formula & space group & case & experimental value & theory & remark & result \\
\hline
CsKBr2 & R-3m & - & - & HSE06@PBE & - & theoretical smallest direct gap 5.313 eV \\
trigonal Zr$_3$CN$_2$ & P$\bar{3}$m1, #164 & (10$\bar{1}$0)-oriented surface, 5.6 Å film & - & RPBE & - & work function 3.4 eV \\
rhombohedral AgAl & R$\bar{3}$m, #166 & (10$\bar{1}$1)-oriented surface, 5.1 Å film & - & PW91 & - & surface energy 0.9 J/m2 \\
monoclinic Pb$_6$S$_3$SeTe$_2$ & P2/m, #10 & (110)-oriented surface, 11.5 Å film & - & DFT-PBE & - & electron affinity 4.1 eV \\
hexagonal ScAuGe & P6$_3$mc, #186 & indium atom occupying a gold lattice site, 1 in 12 & - & DFT-PBE & - & substitution energy 2.1 eV \\
ZnTe & F-43m & (110) surface, 15.0 Å film & ZnTe (F-43m): electron affinity = 3.5 eV (300 K) & HSE06@PBE & - & electron affinity 3.1 eV \\
orthorhombic Ga$_2$InP$_2$As & Imm2, #44 & (010)-oriented surface, 6.0 Å film & - & DFT (LDA) & doubtful: it includes the strain energy of another functional's geometry & surface energy 1.0 J/m2 \\
cubic EuO & Fm$\bar{3}$m, #225 & - & volume = 17.01 Å³/atom (diffraction) & DFT-PBEsol & - & volume 15 Å³/atom \\
tetragonal PtS & P4$_2$/mmc, #131 & - & - & DFT-PBEsol & - & bulk modulus 149 GPa \\
WTiN2 & P-3m1 & - & - & DFT-PBE & - & energy of formation -0.9 eV/atom \\
monoclinic Na$_2$Bi$_2$S$_3$Te & Cm, #8 & (010)-oriented surface, 8.3 Å film & - & DFT (LDA) & - & ionization energy 5.0 eV \\
orthorhombic YNbO$_4$ & Imm2, #44 & (010)-oriented surface, 13.2 Å film & - & DFT-PBE & - & surface energy 0.7 J/m2 \\
tetragonal Zn$_3$P$_2$S$_8$ & P$\bar{4}$n2, #118 & - & a = 7.823, c = 9.053 Å (diffraction) & DFT-PBEsol & - & lattice constant a 7.727 Å; lattice constant c 9.047 Å \\
mohite (Cu$_2$SnS$_3$) & - & (010)-oriented surface, 5.7 Å film & - & DFT (LDA) & doubtful: it includes the strain energy of another functional's geometry & surface energy 0.7 J/m2 \\
rhombohedral Zn$_4$SSe$_3$ & R3m, #160 & (11$\bar{2}$0)-oriented surface, 9.8 Å film & - & DFT-PBEsol & - & surface energy 0.4 J/m2 \\
Zn4GeSiO8 & I-4 & neutral Cu interstitial, 28-atom cell, from the pure elements & - & PBE+D3(BJ) & doubtful: it includes the strain energy of another functional's geometry & defect formation energy 3.9 eV \\